Experimentally, unstrained TlO4Cl (F-43m) has a volume of 18.36 Å³/atom (diffraction). When TlO4Cl in F-43m (+3% biaxial strain in the (001) plane) is calculated with DFT (LDA), the cell volume per atom is 16.8 Å³/atom.
We ran PET-OMat-S (machine-learned potential) on YSc$_{2}$AlN$_{4}$ in C2/m (biaxial ε$_{∥}$ = +2%, (100) plane) and found that its cell volume per atom is 12.1 Å³/atom.
When tetragonal LaOBiS$_{2}$ is calculated with vdW-DF-cx, the cell volume per atom is 22.7 Å³/atom.
When BaNi$_{2}$As$_{2}$ in C2/m is calculated with PET-OMat-S (machine-learned potential), the cell volume per atom is 20.4 Å³/atom.
In the lab, Al2O3 (R-3c) shows a volume of 8.47 Å³/atom (diffraction). When bixbyite Al2O3 in Ia-3 is calculated with DFT-PBE, the cell volume per atom is 9.0 Å³/atom.
Experimentally, LiZnN (F-43m) has a volume of 9.67 Å³/atom (diffraction). When lithium zinc nitride in P-43m is calculated with DFT-PBE, the cell volume per atom is 10.4 Å³/atom.
We ran DFT-PBE on La$_{5}$CoGe$_{3}$ in P6$_{3}$/mcm and found that its cell volume per atom is 28.2 Å³/atom.
We ran DFT-PBEsol on KLiS2 in P3m1 and found that its cell volume per atom is 23.5 Å³/atom.
We ran DFT-PBEsol on SrGaGeH in P3m1 (biaxial ε$_{∥}$ = -1%, (10-10) plane) and found that its cell volume per atom is 18.9 Å³/atom.
We ran DFT (LDA) on K$_{3}$Cu$_{3}$As$_{2}$ in R-3m (biaxial ε$_{∥}$ = -1.5%, (0001) plane) and found that its cell volume per atom is 22.0 Å³/atom.
We ran DFT-PBE on RhCo in P-3m1 (under uniaxial strain of +1% in the [11-20] direction) and found that its cell volume per atom is 12.8 Å³/atom.
We ran PET-OMat-S+D3(BJ) (machine-learned potential) on ordered InP$_{0.2}$As$_{0.8}$ in I-4m2 (biaxial ε$_{∥}$ = +1.5%, (001) plane) and found that its cell volume per atom is 28.3 Å³/atom.
When GeSc2Te4 in I-4m2 (+2.4% biaxial strain in the (001) plane) is calculated with MACE-MPA-0 (machine-learned potential), the cell volume per atom is 30.7 Å³/atom.
Experimentally, ZrO2 (P21/c) has a volume of 11.70 Å³/atom (diffraction). We ran rigid-ion Morse (force field) on monoclinic zirconium dioxide in P2$_{1}$/c and found that its cell volume per atom is 11.8 Å³/atom.
We ran LDA+U on Ba$_{2}$PbTi$_{3}$O$_{9}$ in Cmm2 (remark: doubtful: this method may have relaxed the cell to another structure than the given one) and found that its cell volume per atom is 12.3 Å³/atom.
We ran DFT (LDA) on Zn$_{2}$SbBr in R3m and found that its cell volume per atom is 27.4 Å³/atom.
We ran DFT-PBE on V6SnGe in Pm-3 (+1.5% biaxial strain in the (001) plane) and found that its cell volume per atom is 14.6 Å³/atom.
We ran PET-OMat-S (machine-learned potential) on MoSiC$_{2}$ in P3m1 (under uniaxial strain of -1.5% in the [0001] direction) and found that its cell volume per atom is 11.6 Å³/atom.
When NiFe (P4/mmm) at ambient pressure is measured, the volume is 11.49 Å³/atom (diffraction). We ran PET-OMat-S (machine-learned potential) on NiFe in Pm-3m (at 7.5 gigapascals) and found that its cell volume per atom is 10.5 Å³/atom.
We ran DFT-PBEsol on SiCO$_{4}$ in P2$_{1}$ (biaxial ε$_{∥}$ = +2.4%, (010) plane) and found that its cell volume per atom is 11.1 Å³/atom.
We ran DFT-PBEsol on Y$_{2}$Sc$_{3}$In$_{2}$N$_{7}$ in R3m (biaxial ε$_{∥}$ = -1%, (0001) plane) and found that its cell volume per atom is 12.3 Å³/atom.
When aluminum phosphide in P6$_{3}$/mmc (at 3 gigapascals) is calculated with DFT (LDA), the cell volume per atom is 20.4 Å³/atom.
When EuNi2Ga3 in Cmcm is calculated with PBE+U, the cell volume per atom is 17.1 Å³/atom.
We ran MACE-MPA-0 (machine-learned potential) on ordered ZnSe$_{0.5}$S$_{0.5}$ in P3m1 (P3m1 ordering, 12% unlike pairs) and found that its cell volume per atom is 22.0 Å³/atom.
We ran DFT-PBEsol on MgTi$_{4}$O$_{8}$ in R-3m (biaxial ε$_{∥}$ = -0.8%, (0001) plane) and found that its cell volume per atom is 11.0 Å³/atom.
When Si4GeC3 in Cm (-1.5% uniaxial strain along [010]) is calculated with MACE-MPA-0 (machine-learned potential), the cell volume per atom is 12.8 Å³/atom.
As measured, unstrained ScN (Fm-3m) has a volume of 10.94 Å³/atom (diffraction). When rock-salt scandium nitride (biaxial ε$_{∥}$ = +1.6%, (001) plane) is calculated with SCAN, the cell volume per atom is 11.6 Å³/atom.
Experimentally, unstrained MgF2 (P42/mnm) has a volume of 10.88 Å³/atom (diffraction). We ran PBEsol+D3 on rutile magnesium fluoride (under uniaxial strain of +0.8% in the [110] direction) and found that its cell volume per atom is 10.9 Å³/atom.
In the lab, unstrained NiZn (Pm-3m) shows a volume of 12.30 Å³/atom (diffraction). When B2 NiZn (under uniaxial strain of -3.6% in the [001] direction) is calculated with DFT-PBE, the cell volume per atom is 12.0 Å³/atom.
When Li$_{8}$PtO$_{6}$ in R-3 (at 2.5 gigapascals) is calculated with DFT-PBEsol, the cell volume per atom is 8.2 Å³/atom.
We ran DFT (LDA) on Janus SnSSe in P3m1 and found that its cell volume per atom is 23.3 Å³/atom.
When GeTaCSn in P3m1 is calculated with MACE-MPA-0 (machine-learned potential), the cell volume per atom is 18.6 Å³/atom.